Calculated properties

Task: estimate the r2SCAN result for orthorhombic AlIn₃AsSb₃ in Pmm2.
Answer: lowest optical phonon at the zone centre (negative if imaginary) 38.61 cm⁻¹

Task: estimate the r2SCAN result for cubic potassium hexafluoroniobate (KNbF₆) in Fm3̄m.
Answer: volume 23.3 Å³ per atom
Measurements on KNbF6 (P-4c2) find a volume of 16.85 Å³/atom (diffraction).